Calculated properties

compound  space group  case  method  result  experiment
TiZr2N3  P-3m1  -  GGA-PBE  volume 11.3 Å³/atom  -
ZrMoC2  P4/mmm  uniaxial strain ∥ [001]: +2.25%  PET-OMAD-S (machine-learned potential)  volume 11.5 Å³/atom  -
HfWCo2Si2  Pmc21  -  TPSS  calculated band gap 0.00 eV  -
Ru5CuAl6  Cmmm  -  GGA-PBEsol  lattice constant a 5.953 Å; lattice constant b 17.70 Å; lattice constant c 3.002 Å; density 7.673 g/cm³; mean distance to the nearest neighbour 2.550 Å; shortest distance from Al to its first shell of neighbours 2.536 Å  -
ScHgGe  F-43m  -  r²SCAN  density of states within about 0.2 eV of the Fermi level 0.693 states/eV per atom; mean Fermi velocity 4.493 10⁵ m/s  -
tetragonal BiOBr  P4/nmm  -  PBE+D3(BJ)  lowest optical phonon at the zone centre (negative if imaginary) 64.25 cm⁻¹; mean electronic relative permittivity 6.729; long-wavelength refractive index (mean over directions) 2.594; birefringence (extraordinary less ordinary index) -0.382  BiOBr (layered BiOBr, P4/nmm): refractive index 2.2 (nanostructure, at 1550 nm, in the basal plane, spectral ellipsometry)
AgNbS3  R3c  -  GGA-PBEsol  lattice constant a 6.339 Å; lattice constant c 16.92 Å; density 5.025 g/cm³; mean distance to the nearest neighbour 2.364 Å  -
WMoTe4  P-6m2  -  rev-vdW-DF2  lattice constant a 3.535 Å; lattice constant c 14.09 Å; density 8.605 g/cm³; mean distance to the nearest neighbour 2.734 Å; shortest distance from W to its first shell of neighbours 2.737 Å; longest distance from W to its first shell of neighbours 2.737 Å  -
NbP  I41md  biaxial ε_∥ = +0.5%, (001) plane  r²SCAN  volume 16.1 Å³/atom  -
ZnO  F-43m  -  PBEsol+D3  bulk modulus 145 GPa  ZnO (P63mc): bulk modulus 141.4 GPa
HfNb3O8  Pmmm  biaxial ε_∥ = +1.6%, (001) plane  LAK  density of states within about 0.4 eV of the Fermi level 0.443 states/eV per atom  -
In2BP2As  I-4m2  -  MACE-MPA-0 (machine-learned potential)  energy of formation 0.06 eV/atom  -